Calculated properties

* TaTiC2 in P4/mmm: PBEsol 300 K lattice-scattering resistivity in the basal plane 13.86 μΩ cm, phonon-limited resistivity along the c axis at 300 K 13.11 μΩ cm, EPC constant λ 0.476, electron MFP at 300 K 7.160 nm
* γ-titanium aluminide: r2SCAN 300 K lattice-scattering resistivity in the basal plane 14.52 μΩ cm, phonon-limited resistivity along the c axis at 300 K 26.70 μΩ cm, EPC constant λ 0.384, electron MFP at 300 K 6.123 nm; vs experiment: TiAl (phase not stated): resistivity 48.5 μΩ cm (fused sample)
* anti-CdI2-type Ti2O in P-3m1: PBEsol 300 K lattice-scattering resistivity in the basal plane 33.68 μΩ cm, phonon-limited resistivity along the c axis at 300 K 14.34 μΩ cm, EPC constant λ 0.273, electron MFP at 300 K 7.037 nm
* rock-salt NbC in Fm-3m, -0.8% biaxial strain in the (111) plane: PBEsol 300 K lattice-scattering resistivity in the basal plane 16.75 μΩ cm, phonon-limited resistivity along the c axis at 300 K 17.32 μΩ cm, EPC constant λ 0.776, electron MFP at 300 K 4.316 nm; vs experiment: unstrained NbC (Fm-3m): resistivity 50 μΩ cm (298 K, approximate value, very pure stoichiometric carbide), resistivity 19 μΩ cm, electron–phonon coupling constant 0.61
* Ta2Nb3 in R-3m, on the lattice of Ta2Mo3: PBEsol 300 K lattice-scattering resistivity in the basal plane 14.19 μΩ cm, phonon-limited resistivity along the c axis at 300 K 14.69 μΩ cm, EPC constant λ 0.857, electron MFP at 300 K 3.961 nm
* Ru3Mo in Pm-3m: r2SCAN 300 K lattice-scattering resistivity in the basal plane 11.55 μΩ cm, phonon-limited resistivity along the c axis at 300 K 11.52 μΩ cm, EPC constant λ 0.803, electron MFP at 300 K 6.438 nm
* L10 TiGa in P4/mmm: PBEsol 300 K lattice-scattering resistivity in the basal plane 12.79 μΩ cm, phonon-limited resistivity along the c axis at 300 K 28.59 μΩ cm, EPC constant λ 0.351, electron MFP at 300 K 6.604 nm
* epsilon-titanium hydride in I4/mmm, P = 2.5 GPa: r2SCAN 300 K lattice-scattering resistivity in the basal plane 21.32 μΩ cm, phonon-limited resistivity along the c axis at 300 K 19.78 μΩ cm, EPC constant λ 0.233, electron MFP at 300 K 8.406 nm; vs experiment: TiH2 (Fm-3m) at ambient pressure: resistivity 71 μΩ cm (polycrystal, 298 K, AC impedance at 10 Hz)
* LaPt5 in P6/mmm: PBEsol 300 K lattice-scattering resistivity in the basal plane 29.75 μΩ cm, phonon-limited resistivity along the c axis at 300 K 13.79 μΩ cm, EPC constant λ 0.429, electron MFP at 300 K 5.226 nm
* hexagonal ReB2 in P63/mmc, at 12 GPa: PBEsol 300 K lattice-scattering resistivity in the basal plane 10.62 μΩ cm, phonon-limited resistivity along the c axis at 300 K 2.467 μΩ cm, EPC constant λ 0.211, electron MFP at 300 K 20.16 nm
* NiCoSi2 in P4/mmm: PBEsol 300 K lattice-scattering resistivity in the basal plane 35.20 μΩ cm, phonon-limited resistivity along the c axis at 300 K 34.45 μΩ cm, EPC constant λ 0.965, electron MFP at 300 K 3.559 nm
* AlCu in R-3m: r2SCAN 300 K lattice-scattering resistivity in the basal plane 5.310 μΩ cm, phonon-limited resistivity along the c axis at 300 K 6.098 μΩ cm, EPC constant λ 0.308, electron MFP at 300 K 15.88 nm; vs experiment: AlCu (body-centered orthorhombic): resistivity 11.4 μΩ cm